First-principles data

Task: estimate the r2SCAN meta-GGA result for the (100) surface of Zr4Ru (I4/m) (11.7 Å film).
Answer: ⟨d_NN⟩ 2.758 Å, extent of the slab's atomic coordinates along the surface normal 10.76 Å and separation of the closest pair of atoms 2.648 Å

Q: What does r²SCAN+SOC give for a (100)-oriented surface of orthorhombic TiPt5 (Cmmm, no. 65) (3.9 Å film)?
A: The vacuum work function is 5.29 eV.

Q: What does DFT-LDA give for a (110)-oriented surface of cubic TaW (Fd-3m, no. 227) (9.1 Å film)?
A: The theoretical bandgap is 0.00 eV.

Task: estimate the LAK result for a Zr substitutional on Mg in antifluorite Mg2Si (1 in 32) (remark: doubtful: it includes the strain energy of another functional's geometry).
Answer: energy of substitution 0.56 eV

Q: What does r2SCAN meta-GGA give for Gd substituting for La (site 3 of 3) in La4Cu4O4SSe3 (P4mm) (1 in 8)?
A: The total magnetic moment per cell is 7 Bohr magnetons and the maximum spin magnetic moment on a single atom is 6.912 Bohr magnetons.

Task: estimate the SevenNet-0 (machine-learned potential) result for ErCuPb (P63mc).
Answer: volume 22.4 Å³ per atom

Task: estimate the DFT (PBEsol) result for tetragonal ZrPd5In4 (P4/mmm, no. 123).
Answer: volume 17.5 Å³ per atom

Task: estimate the DFT (PBEsol) result for Cu substituting for Pt (12-fold site) in CoPt2 (P-62m) (1 in 18).
Answer: length of lattice vector a 7.262 Å, c 2.684 Å, ⟨d⟩ from the doped site to its 12 NNs 2.667 Å and relative change in mean atomic volume -0.956 %

Task: estimate the vdW-DF2 result for a N substitutional on C in rhombohedral Zr6InC (R-3, no. 148) (1 in 4).
Answer: near-Fermi-level density of states (DOS, window half-width ≈ 0.4 eV) 1.015 states/eV per atom

Task: estimate the MS0 result for a Br substitutional on I in orthorhombic AuI (Fddd, no. 70) (1 in 16) (remark: doubtful: it includes the strain energy of another functional's geometry).
Answer: energy of substitution 0.03 eV

Q: What does PBEsol+SOC give for a Sr substitutional on Ba in double perovskite Ba2UZnO6 (1 in 8)?
A: The energy of substitution is 0.31 eV.

Q: What does optB86b-vdW+U give for Te substituting for Cu in CuSiO3 (Pmma) (1 in 8) (remark: not the ground state)?
A: The total magnetic moment per cell is 5 Bohr magnetons and the maximum spin magnetic moment on a single atom is 0.762 Bohr magnetons.

Task: estimate the DFT (PBEsol) result for hexagonal Nb2CrFe3 (P6_3/mmc, no. 194).
Answer: near-Fermi-level density of states (DOS, window half-width ≈ 0.4 eV) 1.351 states/eV per atom, spin polarisation of the electronic states near the Fermi level -11.21 % and maximum spin magnetic moment on a single atom 0.706 Bohr magnetons

Q: What does SG4 give for trigonal Cs2MgFeH6 (P-3m1, no. 164)?
A: The volume is 16.0 Å³ per atom.

Task: estimate the r²SCAN+D3(BJ) result for Zr2TiPd5 (I4/mmm).
Answer: volume 16.6 Å³ per atom

Task: estimate the r2SCAN meta-GGA result for V substituting for Bi in rhombohedral BiAlO3 (R3c) (1 in 8).
Answer: length of lattice vector a 5.336 Å, c 13.29 Å, ⟨d⟩ from the doped site to its 6 NNs 2.154 Å and relative change in mean atomic volume -1.841 %

Task: estimate the r²SCAN+rVV10 result for a neutral vacancy on the Zn sublattice in tetragonal ZnNi2Se4 (I4_1/amd, no. 141) (28-atom cell, from the pure elements).
Answer: E_form 1.18 eV

Task: estimate the r2SCAN meta-GGA result for a Se substitutional on S (next to 3 Cd) in monoclinic PbCd3S4 (Cm, no. 8) (1 in 16).
Answer: length of lattice vector a 14.90 Å, unit-cell edge length b 4.283 Å, c 6.907 Å, ⟨d⟩ from the doped site to its 3 NNs 2.607 Å and relative change in mean atomic volume 0.716 %

Q: What does r²SCAN+SOC give for a (010)-oriented surface of orthorhombic La3Al3Si (Imm2, no. 44) (6.6 Å film) (remark: doubtful: it includes the strain energy of another functional's geometry)?
A: The surface formation energy is 1.18 J/m2.

Task: estimate the r2SCAN meta-GGA result for orthorhombic ordered Fe3Ga2Si2.5Ge1.5 (Amm2, no. 38).
Answer: mean Ge–neighbor distance (7 nearest neighbors) 2.482 Å

Q: What does r2SCAN meta-GGA give for monoclinic Mg3HfTi2N6 (C2/m, no. 12)?
A: The volume is 10.3 Å³ per atom.

Q: What does HSE06 hybrid DFT give for a (001)-oriented surface of tetragonal Ba2AgO4 (I4/mmm, no. 139) (12.9 Å film)?
A: The vacuum work function is 3.67 eV.

Task: estimate the DFT (PBEsol) result for a neutral vacancy on the Cr sublattice (site 3 of 3) in trigonal CrHfCN (P3m1, no. 156) (48-atom cell, from the pure elements).
Answer: E_form 3.44 eV

Q: What does r²SCANh give for orthorhombic KRbTiBrCl5 (Imm2, no. 44)?
A: The theoretical bandgap is 2.96 eV.

Task: estimate the HSE06 hybrid DFT result for a Sn substitutional on P in CrVO4-type AlPO4 (1 in 8).
Answer: energy of substitution 7.73 eV

Task: estimate the r2SCAN meta-GGA result for tetragonal Fe4Rh5Zn (P4/mmm, no. 123).
Answer: volume 13.4 Å³ per atom

Task: estimate the HSE12s result for a (110)-oriented film of ordered W0.5Mo0.5Pt2 (about 8 Å thick, with Ti for the outermost Mo).
Answer: theoretical bandgap 0.00 eV

Task: estimate the optB88-vdW result for monoclinic Au3Ag2In (P2/m, no. 10).
Answer: near-Fermi-level density of states (DOS, window half-width ≈ 0.4 eV) 0.297 states/eV per atom

Task: estimate the r2SCAN meta-GGA result for D03 Fe3Ga.
Answer: near-Fermi-level density of states (DOS, window half-width ≈ 0.4 eV) 0.746 states/eV per atom, spin polarisation of the electronic states near the Fermi level -55.77 % and maximum spin magnetic moment on a single atom 2.723 Bohr magnetons
When it is measured, the ordered moment is 1.7 μB (for Fe).

Task: estimate the r²SCAN+rVV10 result for a neutral vacancy on the Ga sublattice (next to 5 Ga) in tetragonal SrCuGa6 (P4/mmm, no. 123) (32-atom cell, from the pure elements).
Answer: E_form 1.17 eV

Q: What does r²SCAN+SOC give for a neutral La vacancy (next to 4 Ga and 4 Zn) in La3Zn2Ga (Cmmm) (24-atom cell, from the pure elements) (remark: doubtful: it includes the strain energy of another functional's geometry)?
A: The E_form is 1.45 eV.

Q: What does OFR2 give for a Na substitutional on Ca in trigonal CaLaAl2Si2 (P-3m1, no. 164) (1 in 4)?
A: The near-Fermi-level density of states (DOS, window half-width ≈ 0.4 eV) is 0.436 states/eV per atom.